Formula  Space group  System  experiment  Functional  Remark  Result
CsScTe2  No. 194  on the lattice of RbScTe2  -  DFT (PBEsol)  -  incompressibility 41 GPa
Al4P2AsSb  P3m1  -  -  DFT (PBEsol)  -  formation enthalpy -0.36 eV/atom
WCoFe6  No. 69  -  -  OFR2  -  magnetic moment per atom 0.99 Bohr magnetons per atom
C3H3BrO2  No. 36  at 1 GPa  -  vdW-DF-C09  -  hole effective mass (harmonic mean over directions) 5.046 m_0
Zr2TaTe6  No. 12  -  -  HSE06 hybrid DFT  -  calculated band-gap energy 0.00 eV
Fe4Ir  No. 87  +2.4% biaxial strain in the (100) plane, other dimensions held  -  DFT (PBEsol)  doubtful  E_strain 18.22 meV/atom
FeGa  No. 221  -  FeGa (R-3m): volume 13.33 Å³/atom (diffraction)  DFT-LDA  -  volume 11.4 Å3/atom
PbSnO2Br2  No. 99  -  -  DFT (PBEsol)  doubtful: it includes the strain energy of another functional's geometry  formation enthalpy -1.00 eV/atom
Ca8Pt  No. 225  -  -  PET-OMat-S (machine-learned potential)  -  incompressibility 19 GPa
AuAgCl6  No. 149  at 1.5 GPa  -  HSE06 hybrid DFT  -  (V − V0)/V0 -5.751 %
LiAlW2O8  No. 164  -  -  DFT (PBEsol)  without LO-TO splitting  highest-frequency Γ mode without LO–TO splitting 1016 cm-1
RhCu2  No. 63  on the lattice of NiCu2  -  DFT (PBEsol)  -  θD from elastic constants 417.1 K
PuSb  Fm-3m  +2.25% biaxial strain in the (001) plane, other dimensions held  unstrained PuSb (Fm-3m): saturation moment per atom 0.34 μB (single crystal, 5 K, SQUID magnetization)  PBEsol+SOC  -  magnetic moment per atom 2.34 Bohr magnetons per atom
C4H4BI3N2  No. 2  -  -  PET-MAD-S 1.6+D3(BJ) (machine-learned potential)  -  volume 17.3 Å3/atom
Ba2IrO4  No. 139  -  -  BEEF-vdW  -  formation enthalpy -1.98 eV/atom
TiNiPt2AlGa  No. 25  Pmm2 order with 100% unlike pairs  -  r2SCAN meta-GGA  -  crystal density 11.60 g/cm^3; nearest-neighbor distance averaged over all atoms 2.575 Å; a-axis lattice constant 3.815 Å; lattice parameter b 3.947 Å; c lattice constant 22.57 Å
Ta2TiMoSi4  No. 25  -1% uniaxial strain along [010]  -  DFT (PBEsol)  -  calculated band-gap energy 0.00 eV
C5FeO5  No. 15  at 4 GPa  -  rVV10  doubtful: two programs disagree under rVV10  electron effective mass m* 4.58 m_0
NiAs-type scandium monotelluride  -  -1.5% biaxial strain in the (10-10) plane  unstrained ScTe (NiAs type, P63/mmc): a = 4.13, c = 6.749 Å; unstrained ScTe (hexagonal, P63/mmc): density 5.65 g/cm³ (298 K)  r2SCAN meta-GGA  -  c lattice constant 6.827 Å; crystal density 5.645 g/cm^3; nearest-neighbor distance averaged over all atoms 2.934 Å; minimum first-shell distance around Te 2.934 Å; maximum distance from Te to its first-shell neighbors 2.950 Å; lattice strain perpendicular to the (10-10) planes 1.603 %
In3GaTe4  -  sheet, +1.5% uniaxial strain along a shortest lattice vector  -  r2SCAN meta-GGA  -  resulting in-plane strain in the transverse direction -0.395 %
Ca5Pt4  No. 12  +2.25% biaxial strain in the (001) plane, other dimensions held  -  DFT (PBEsol)  doubtful: the k-mesh, or the interpolation on it, may be too coarse  D(E) averaged from about 0.2 eV below to about 0.2 eV above EF 0.312 states/eV per atom
BaMo2O4  I41/amd  -  -  HSE06 hybrid DFT  -  calculated band-gap energy 2.54 eV
Ga2Al4P3Sb3  No. 115  -3.6% biaxial strain in the (001) plane  -  r2SCAN meta-GGA  -  volume 23.5 Å3/atom
Cd3PbS4  No. 221  -  -  PET-MAD-S 1.6 (machine-learned potential)  -  polycrystalline longitudinal elastic wave velocity vl 4.114 km s⁻¹; transverse acoustic velocity vT in polycrystalline form 2.230 km s⁻¹; θD from elastic constants 265.1 K
Ta4CoNi  F222  -  -  HSE06 hybrid DFT  -  D(E) averaged from about 0.4 eV below to about 0.4 eV above EF 0.628 states/eV per atom
W2N3  P63/mmc  -  -  HSE06+D3(BJ)  -  D(E) averaged from about 0.2 eV below to about 0.2 eV above EF 0.271 states/eV per atom
Cd3Be2Se4Te  No. 160  +1% uniaxial strain along [0001]  -  r2SCAN meta-GGA  -  volume 25.3 Å3/atom
Ti2InSi  No. 123  -  -  DFT (PBEsol)  -  min. optical phonon freq. at Γ (imag. as negative) 113.9 cm-1
CsCdBiBr6  No. 163  -  -  HSE06 hybrid DFT  -  calculated direct gap Eg,dir 4.553 eV
C2H8ClNOGe  No. 2  at 1.5 GPa  -  rVV10  -  volume 9.7 Å3/atom
W8Co  No. 139  -  -  DFT (PBEsol)  doubtful: two programs disagree under PBEsol  D(E) averaged from about 0.2 eV below to about 0.2 eV above EF 0.852 states/eV per atom; largest single-site spin moment (m_max) 1.363 Bohr magnetons
Sc4CoRh5Sn4  No. 6  -  -  BEEF-vdW  doubtful: the average over energy may be far from the value at the Fermi level itself, and can even change the other way  D(E) averaged from about 0.4 eV below to about 0.4 eV above EF 0.481 states/eV per atom